Computed values

When Pd₃SnO₈ (P2/m) (temperature: 300) is calculated with Boltzmann equation in r²SCAN, the BTE-calculated mean phonon thermal conductivity κph at 300 K using the r²SCAN functional is 50.92 W m⁻¹ K⁻¹, the mode-averaged phonon linewidth normalized by frequency at 300 K with the r2SCAN meta-GGA is 0.4 % and the proportion of κL due to wave-like phonon tunnelling at 300 K (Boltzmann equation, r2SCAN) is 1.53 %.

When HgAl2SiSb4 (I-42m) (temperature: 300) is calculated with Boltzmann equation in r²SCAN, the BTE-calculated mean phonon thermal conductivity κph at 300 K using the r²SCAN functional is 5.18 W m⁻¹ K⁻¹, the lattice thermal conductivity along the least conductive direction at 300 K (BTE, r2SCAN) is 4.60 W m⁻¹ K⁻¹, the κL anisotropy (max/min) at 300 K from the r²SCAN phonon BTE is 1.19, the average phonon linewidth-to-frequency ratio at 300 K from the Boltzmann transport equation with r2SCAN is 0.71 % and the proportion of κL due to wave-like phonon tunnelling at 300 K (Boltzmann equation, r2SCAN) is 1.21 %.

We ran Boltzmann equation in r²SCAN on Cs₅GeAs₃ (Pnma) (temperature: 300) and found that its BTE-calculated mean phonon thermal conductivity κph at 300 K using the r²SCAN functional is 0.23 W m⁻¹ K⁻¹, its lattice thermal conductivity along the least conductive direction at 300 K (BTE, r2SCAN) is 0.19 W m⁻¹ K⁻¹, its κL anisotropy (max/min) at 300 K from the r²SCAN phonon BTE is 1.46, its mode-averaged phonon linewidth normalized by frequency at 300 K with the r2SCAN meta-GGA is 6.8 % and its off-diagonal share of κ_lat at 300 K with the r2SCAN meta-GGA is 54 %.

We ran Boltzmann equation in r²SCAN+rVV10 on ZnPo (F-43m) (temperature: 300) and found that its BTE-calculated mean phonon thermal conductivity κph at 300 K using the r²SCAN functional is 10.83 W m⁻¹ K⁻¹, its lattice thermal conductivity along the least conductive direction at 300 K (BTE, r2SCAN) is 10.83 W m⁻¹ K⁻¹, its κL anisotropy (max/min) at 300 K from the r²SCAN phonon BTE is 1.00, its average phonon linewidth-to-frequency ratio at 300 K from the Boltzmann transport equation with r2SCAN is 0.97 % and its proportion of κL due to wave-like phonon tunnelling at 300 K (Boltzmann equation, r2SCAN) is 0.89 %.

When Si₄TeS₂ (Pmn2₁) (temperature: 300) is calculated with Boltzmann equation in r²SCAN+rVV10, the BTE-calculated mean phonon thermal conductivity κph at 300 K using the r²SCAN functional is 8.72 W m⁻¹ K⁻¹, the lattice thermal conductivity along the least conductive direction at 300 K (BTE, r2SCAN) is 1.51 W m⁻¹ K⁻¹, the κL anisotropy (max/min) at 300 K from the r²SCAN phonon BTE is 11.70, the average phonon linewidth-to-frequency ratio at 300 K from the Boltzmann transport equation with r2SCAN is 0.68 % and the proportion of κL due to wave-like phonon tunnelling at 300 K (Boltzmann equation, r2SCAN) is 0.88 %.

When thortveitite (Sc₂Si₂O₇) (temperature: 300) is calculated with Boltzmann equation in r²SCAN, the BTE-calculated mean phonon thermal conductivity κph at 300 K using the r²SCAN functional is 10.00 W m⁻¹ K⁻¹, the lowest directional κL at 300 K (r2SCAN) is 9.10 W m⁻¹ K⁻¹, the κL anisotropy (max/min) at 300 K from the r²SCAN phonon BTE is 1.20, the average phonon linewidth-to-frequency ratio at 300 K from the Boltzmann transport equation with r2SCAN is 1.76 % and the proportion of κL due to wave-like phonon tunnelling at 300 K (Boltzmann equation, r2SCAN) is 4.12 %. Experimentally, it has a thermal conductivity of 9.3 W/(m K) (polycrystal, 295 K, steady-state thermoreflectance).

We ran Boltzmann equation in r²SCAN on ZnAs₂ (P2₁/c) (temperature: 300) and found that its BTE-calculated mean phonon thermal conductivity κph at 300 K using the r²SCAN functional is 10.40 W m⁻¹ K⁻¹, its lattice thermal conductivity along the least conductive direction at 300 K (BTE, r2SCAN) is 9.20 W m⁻¹ K⁻¹, its κL anisotropy (max/min) at 300 K from the r²SCAN phonon BTE is 1.35, its average phonon linewidth-to-frequency ratio at 300 K from the Boltzmann transport equation with r2SCAN is 1.04 % and its proportion of κL due to wave-like phonon tunnelling at 300 K (Boltzmann equation, r2SCAN) is 1.63 %.

When Zn2Mn2GeO8 (C2/m) (temperature: 300) is calculated with Boltzmann equation in r²SCAN (remark: without scattering by spins), the BTE-calculated mean phonon thermal conductivity κph at 300 K using the r²SCAN functional is 12.67 W m⁻¹ K⁻¹, the lowest directional κL at 300 K (r2SCAN) is 10.04 W m⁻¹ K⁻¹ and the r2SCAN anisotropy ratio (max/min) of the lattice thermal conductivity κL at 300 K is 1.6.